At the rVV10 level, MgBe3C8 in Immm shows a volume per atom of 10.7 Å3/atom. At the optB86b-vdW level, A15 Ta3Pt shows a volume per atom of 17.2 Å3/atom. At the r²SCAN+D3(BJ)-ATM level, MgCdS2 in I-42d shows a volume per atom of 23.7 Å3/atom. At the HSE12 level, MnP-type nickel monosilicide in Pnma (uniaxial strain ε = +2% along [100]) shows a volume per atom of 11.8 Å3/atom. In experiments on unstrained NiSi (Pnma), the volume is 12.10 Å³/atom (diffraction). At the Stillinger-Weber (force field) level, Cd3HgZn2Se6 in Cm shows a volume per atom of 26.0 Å3/atom. At the r²SCAN level, AlB2N2P in I-4m2 (uniaxial strain ε = +1.5% along [001]) shows a volume per atom of 9.4 Å3/atom. At the r²SCAN+D3(BJ) level, SnPtS2Se2 in P-3m1 (+2% biaxial strain in the (0001) plane) shows a volume per atom of 22.7 Å3/atom. According to r²SCAN-L, Hf2V2CN3 in P4/mmm (remark: doubtful) has a volume per atom of 10.6 Å3/atom. At the TM level, ZrTi3N2 in Amm2 shows a volume per atom of 13.2 Å3/atom. According to SCAN, LiTaOsPb in F-43m has a volume per atom of 16.0 Å3/atom. At the DFT-LDA level, AgAsCO in P21/m shows a volume per atom of 18.9 Å3/atom. At the HSE level, Cd5STe4 in R3m (uniaxial strain ε = +0.8% along [1-100]) shows a volume per atom of 33.3 Å3/atom. At the r²SCAN level, HgMoO4 in C2/c (-1.2% biaxial strain in the (100) plane) shows a volume per atom of 13.6 Å3/atom. Experiment gives unstrained HgMoO4 (C2/c) a volume of 13.58 Å³/atom (diffraction). At the r²SCAN level, L21 MnCo2Al ((111)-plane biaxial strain: -1.2%) shows a volume per atom of 11.1 Å3/atom. According to PET-OMat-S (machine-learned potential), Mn6FeCoNi4 in I4/mmm has a volume per atom of 12.1 Å3/atom. According to r²SCAN, GaB2 in P6/mmm has a volume per atom of 9.4 Å3/atom. At the GGA-PBEsol level, Na2InGaS4 in I-42m shows a volume per atom of 24.7 Å3/atom. According to r²SCAN, Ag2CdGeS4 in I-42m has a volume per atom of 23.0 Å3/atom. According to mBEEF, A15 Nb3Ga in Pm-3n has a volume per atom of 16.9 Å3/atom. When it is measured, the volume is 17.21 Å³/atom (diffraction). According to DFT-LDA, β-InSe in P63/mmc (-0.5% uniaxial strain along [11-20]) has a volume per atom of 28.4 Å3/atom. At the vdW-DF3-opt1 level, SrNi2Si2N in Fmmm shows a volume per atom of 14.4 Å3/atom. According to r²SCAN, Ba4Pt4Zn3Cd in Imm2 has a volume per atom of 26.8 Å3/atom. According to r²SCAN, InAlN2 in Pmn21 (-1.6% uniaxial strain along [010]) has a volume per atom of 12.7 Å3/atom. According to GGA-PBEsol, MgLaGa2 in P4/mmm has a volume per atom of 22.5 Å3/atom. According to DFT-LDA, Pb5ZnSe6 in C2/m has a volume per atom of 25.5 Å3/atom. At the PET-MAD-S 1.6 (machine-learned potential) level, Mg2Zn2S3Te in P3m1 (under 2 GPa) shows a volume per atom of 22.6 Å3/atom. According to SevenNet-l3i5 (machine-learned potential), Na4H2O2BrCl in Pm has a volume per atom of 16.9 Å3/atom. According to sX-LDA, LiCdInSe3 in P1 has a volume per atom of 25.8 Å3/atom. At the rigid-ion Morse (force field) level, strontium orthogermanate in Ama2 ((010)-plane biaxial strain: -3%) shows a volume per atom of 16.1 Å3/atom. At the MS0 level, HgMg3Te4 in P-43m shows a volume per atom of 34.0 Å3/atom. According to r²SCAN+D3(BJ), KNaCu2TeSe in C2/m has a volume per atom of 23.2 Å3/atom. At the r²SCAN+rVV10 level, Sn3S3Se2Te in P3m1 shows a volume per atom of 25.6 Å3/atom.